Calculated properties

With r2SCAN, we obtain for W2TiHfSi4 (Pmmm, #47) a V/N of 15.0 Å³/atom. When unstrained MgSiO3 (R-3) is measured, the volume is 8.75 Å³/atom (diffraction). With PBEsol, we obtain for akimotoite (MgSiO3) (R-3) (+3% biaxial strain in the (11-20) plane) a V/N of 9.2 Å³/atom. With HSE06, we obtain for Hg2Cd3S3Te2 (I-4m2, #119) (+2.4% uniaxial strain parallel to [001]) a V/N of 29.5 Å³/atom. With HSE06, we obtain for TiTa4Hf3Si4 (Amm2, #38) ((001) plane strained biaxially by -2%) a V/N of 16.3 Å³/atom.